Simulation summary

Ba3W2O9 in #167 was studied in r2SCAN meta-GGA, where its ρ equals 7.35 g/cm³, its formation energy with respect to competing phases equals -2 meV/atom and its E_coh per atom equals 6.30 eV per atom.

Within r2SCAN, against HSE06's band edges, the point defect Zn(i) in CdAsP in #33 is found to have a donor level below the CBM of 1.22 eV and an energy separation between the deepest defect level and the nearest band edge of 0.61 eV.

Within RPBE, a (111)-oriented surface of BeAlB in #216 is found to have a DFT-RPBE adsorption energy E_ads of H of -0.46 eV.

Cd2ZnSe3 in #9 was studied in r2SCAN meta-GGA, where its volume per atom equals 26.6 Å3/atom.

Within r2SCAN meta-GGA, Ru2Be2Al in #139 (remark: the magnetic order is undecided) is found to have a net spin moment of 0.00 Bohr magnetons per atom.

Within r2SCAN+rVV10, a (101)-oriented surface of EuZn2Sn2 in #129 is found to have a workfunction of 3.27 eV.

Within r2SCAN+rVV10, Ag2HgSiTe2S2 in #5 is found to have a bulk modulus B of 43 GPa.

Pr3TaO4Cl6 in #176 was studied in r2SCAN+rVV10, where its volume per atom equals 19.9 Å3/atom.

Within r2SCAN+rVV10, Ca3CuAg in Pmc21 is found to have a shear modulus G of 14 GPa and a Young's modulus (Y) of 37 GPa.

Hf3InB2 in #194 was studied in r2SCAN meta-GGA, where its net spin moment equals 0.00 Bohr magnetons per atom.

Within GGA-PBEsol, PbZrO4 in #13 is found to have a shear modulus G of 56 GPa and a Young's modulus (Y) of 149 GPa.

Zn4MnTe4Se in #82 was studied in r2SCAN+rVV10, where its formation energy equals -0.57 eV per atom.

Within r2SCAN meta-GGA, a (111)-oriented surface of CaCu in #63 is found to have a surface energy of 0.74 J m-2.

A (10-17)-oriented surface of Ti2CO in #166 was studied in r2SCAN meta-GGA, where its surface energy equals 1.81 J m-2.

Ta2NbC2 in R-3m was studied in GGA-PBEsol, where its net spin moment equals 0.00 Bohr magnetons per atom.

When Ga (Cmce) is measured, the volume is 19.59 Å³/atom (diffraction). Ga in #64 (spin polarization neglected) was studied in r2SCAN+rVV10, where its volume per atom equals 18.9 Å3/atom.